DFT results

When ordered Ga0.25In0.25Al0.5N (space group P4/mmm) is calculated with LDA (remark: doubtful: it includes the strain energy of another functional's geometry), the enthalpy of formation is -0.74 eV/atom.
When BiVSe4 (space group Cmmm) is calculated with GGA-PBEsol, the net magnetic moment μ is 0.11 Bohr magnetons per atom.
We ran LDA on an atomically thin sheet of ReMoSe4 (in-plane uniaxial ε = +1.6%, ⊥ shortest lattice translation) and found that its D(E) averaged from about 0.2 eV below to about 0.2 eV above E_F is 0.493 states/eV per atom.
When cadmium metastannate (CdSnO3) (space group C2/m) (uniaxially strained by +2.4% along [010]) is calculated with MACE-MPA-0 (machine-learned potential), the strain energy E_s is 3.828 meV per atom and the σ (uniaxial, tension positive) is 3.585 GPa.
When ZnGeO2 (space group P4/nmm) is calculated with rVV10 (remark: without LO-TO splitting), the highest optical phonon frequency at Γ is 550 cm⁻¹.
We ran rev-vdW-DF2 on PbGeO2 (space group Cm) and found that its D_calc is 7.387 g/cm3, its mean nearest-neighbor separation is 2.000 Å, its cell parameter a is 4.977 Å, its length of lattice vector b is 4.860 Å, its c is 11.60 Å and its β angle of the conventional unit cell is 92.20 degrees.
We ran GGA-PBE on LuLiO2 (space group R-3m) and found that its D_calc is 7.485 g/cm3, its mean nearest-neighbor separation is 2.263 Å, its cell parameter a is 3.295 Å, its c is 15.14 Å and its average distance from the Li site to its 6 nearest neighbors is 2.324 Å.
We ran MACE-MPA-0 (machine-learned potential) on Zr2HfGeO8 (space group Amm2) and found that its volume is 11.4 Å3/atom.
When CuAu-ordered In0.5Ga0.5Sb (space group P-4m2) is calculated with r²SCAN, the volume is 31.7 Å3/atom.
When barium germanate (BaGeO3) (space group R32) is calculated with PBE+D3 (remark: doubtful: it includes the strain energy of another functional's geometry), the enthalpy of formation is -1.88 eV/atom.
When ordered InP0.2As0.8 (space group Cm) is calculated with GFN1-xTB (tight binding), the volume is 27.8 Å3/atom.
We ran GGA-PBE on an atomically thin sheet of Ta2PdS4Se2 (in-plane strain: +0.5%, biaxial) and found that its mean nearest-neighbor separation is 2.456 Å, its vertical distance between the top and bottom atoms is 3.632 Å, its minimum first-shell distance around Ta is 2.491 Å and its longest Ta–neighbour distance in the first coordination sphere is 2.766 Å.
Experimentally, unstrained ZnSe (zincblende, F-43m) has a highest zone-centre phonon of 207 cm⁻¹ (Raman scattering). We ran GGA-PBE on zinc-blende ZnSe (space group F-43m) (-1% biaxial strain in the (001) plane) (remark: without LO-TO splitting) and found that its highest optical phonon frequency at Γ is 199 cm⁻¹.
We ran rev-vdW-DF2 on HgCdSe2 (space group P3m1) (at 3 GPa) (remark: without LO-TO splitting) and found that its highest optical phonon frequency at Γ is 192 cm⁻¹.
When ordered Cd0.75Hg0.25S0.25Te0.75 (space group Pmm2) is calculated with PET-OMat-S (machine-learned potential) (remark: without LO-TO splitting), the highest optical phonon frequency at Γ is 244 cm⁻¹.
When InAlGa2N3P (space group Pm) (-1% biaxial strain in the (001) plane) is calculated with HSEsol, the calculated electronic band gap is 0.54 eV.
When rubidium copper trifluoride (RbCuF3) (space group Pm-3m) (lattice fixed to that of RbFeF3) is calculated with PET-OMat-S (machine-learned potential), the bulk modulus B_0 is 49 GPa.
We ran r²SCAN on ordered Sn0.75Ge0.25O2 (space group Immm) and found that its cell parameter a is 6.254 Å, its length of lattice vector b is 6.617 Å, its c is 6.635 Å, its D_calc is 6.734 g/cm3, its mean nearest-neighbor separation is 1.965 Å and its minimum first-shell distance around Ge is 1.914 Å.
When FeNi3 (Pm-3m) is measured, a = 3.54 Å (L1_2). When awaruite (FeNi3) is calculated with GGA-PBEsol, the cell parameter a is 3.487 Å, the D_calc is 9.086 g/cm3, the mean nearest-neighbor separation is 2.465 Å, the minimum first-shell distance around Ni is 2.465 Å and the longest Ni–neighbour distance in the first coordination sphere is 2.465 Å.
When AgAl3 (space group Pm-3m) is calculated with GGA-PBE, the volume is 16.9 Å3/atom.
When a sheet of InSbSe2Te (on the lattice of BiSbSe2Te) is calculated with HSE, the calculated smallest direct gap is 1.596 eV.
When hcp ruthenium ((11-20)-plane biaxial strain: -1.2%) is calculated with WC (remark: without LO-TO splitting), the highest optical phonon frequency at Γ is 287 cm⁻¹.
When ordered Ge0.25Si0.75O2 (space group C2) ((100)-plane biaxial strain: -1.6%) is calculated with MACE-MPA-0 (machine-learned potential), the volume is 15.2 Å3/atom.
We ran PET-OMat-S (machine-learned potential) on thortveitite-type magnesium pyroarsenate ((010)-plane biaxial strain: +3%) and found that its strain energy E_s is 11.39 meV per atom and its avg. in-plane stress (+ = tension) is 4.875 GPa.
When ordered W0.5Mo0.5Se2 (space group P-6m2) (lattice fixed to that of WMoS4) is calculated with PBE+D3(BJ) (remark: without LO-TO splitting), the highest optical phonon frequency at Γ is 367 cm⁻¹.
We ran PET-MAD-S 1.6 (machine-learned potential) on InBNSb (space group Cm) (remark: without LO-TO splitting) and found that its highest optical phonon frequency at Γ is 1476 cm⁻¹.
When ordered In0.5Ga2.5P2 (space group R3m) is calculated with RPBE, the D(E) averaged from about 0.2 eV below to about 0.2 eV above E_F is 0.068 states/eV per atom.
When TaWO4 (space group P-421m) is calculated with PET-OMat-S (machine-learned potential) (remark: doubtful: it relaxed to a cell whose proportions differ from the given one's by over 8%), the volume is 12.6 Å3/atom.
When NbP (space group P63/mmc) is calculated with GGA-PBEsol, the volume is 15.7 Å3/atom.
We ran GGA-PBE on LaPb2NbO6 (space group Amm2) (+1.5% biaxial strain in the (001) plane, other dimensions held) and found that its mean nearest-neighbor separation is 2.094 Å, its minimum first-shell distance around O is 1.819 Å and its longest O–neighbour distance in the first coordination sphere is 2.786 Å.
Experimentally, Mg (P63/mmc) has a volume of 23.79 Å³/atom (diffraction). When face-centered cubic magnesium is calculated with AM05, the volume is 22.6 Å3/atom.
Measurements on InSb (F-43m) at ambient pressure find a volume of 33.98 Å³/atom (diffraction). When zinc-blende InSb (space group F-43m) (at 2 GPa) is calculated with PET-OMat-S+D3(BJ) (machine-learned potential), the volume is 33.5 Å3/atom.